Calculated properties

Q: What does PBE give for O8PbSi2Zr [Pmmm, No. 47] (pressurized to 5 GPa)?
A: The longest distance from Pb to its first shell of neighbours is 2.126 Å and the change in volume is -2.611 %.

Q: What does PBEsol give for FeZr2 [I4/mcm, No. 140] (+1% axial strain in the [100] direction) (remark: without LO-TO splitting)?
A: The highest zone-center phonon frequency is 254 cm⁻¹.

Task: estimate the LDA result for N3TaZr2 [I4/mmm, No. 139].
Answer: density of states within about 0.2 eV of the Fermi level 0.361 states/eV per atom

Q: What does HSE06@PBE give for PdPtSSe3 [P2_1, No. 4] (+1.5% axial strain in the [010] direction)?
A: The theoretical smallest direct gap is 1.362 eV.

Q: What does PBE give for La7Mn2Zn [P4/mbm]?
A: The volume is 30.2 Å³ per atom.

Q: What does PBEsol give for BrCdHgP [Pmm2, No. 25] (+1% axial strain in the [010] direction)?
A: The energy relative to the unstrained cell is 0.743 meV/atom and the uniaxial stress, positive in tension is 0.864 GPa.

Task: estimate the PBE result for HfO8Si2Zr [I-4m2, No. 119] (uniaxial [100] strain of +2.4%, laterally clamped).
Answer: energy relative to the unstrained cell 6.730 meV/atom and uniaxial stress, positive in tension 8.226 GPa

Task: estimate the MACE-MPA-0 (machine-learned potential) result for BiMg2O12Sb3 [Cmm2, No. 35].
Answer: formation energy -1.80 eV per atom

Q: What does rev-vdW-DF2 give for MgO2Sn [Imma, No. 74]?
A: The volume is 16.9 Å³ per atom.

Task: estimate the PBEsol result for B6La [Pm-3m, No. 221] (pressurized to 5 GPa).
Answer: density of states within about 0.2 eV of the Fermi level 0.122 states/eV per atom

Task: estimate the SevenNet-l3i5 (machine-learned potential) result for AlAs3Ga4Sb2 [Cm, No. 8].
Answer: lowest optical phonon at the zone centre (negative if imaginary) 55.06 cm⁻¹

Q: What does PET-OMat-S (machine-learned potential) give for RuNiGeSi [P21] (-1% uniaxial strain along [010])?
A: The volume is 13.0 Å³ per atom.

Task: estimate the GW (G0W0 from PBE) result for ScAl3O6 [R3].
Answer: theoretical band gap 7.96 eV

Task: estimate the r2SCAN result for HgPt2Te3 [P-3m1, No. 164] (-3% biaxial strain in (0001), no Poisson relaxation).
Answer: density of states within about 0.4 eV of the Fermi level 0.212 states/eV per atom, energy relative to the unstrained cell 22.34 meV/atom and mean in-plane stress, positive in tension -4.981 GPa

Task: estimate the non-SCC DFTB (tight binding) result for orthorhombic tridymite (O2Si) [C222_1, No. 20] (+2% axial strain in the [010] direction).
Answer: volume 14.0 Å³ per atom
Measurements on unstrained O2Si (C2221) find a volume of 15.08 Å³/atom (diffraction).

Q: What does PBE give for CdSSeZn [Pmm2, No. 25] (-2% equibiaxial strain in (001))?
A: The lowest optical phonon at the zone centre (negative if imaginary) is 58.88 cm⁻¹.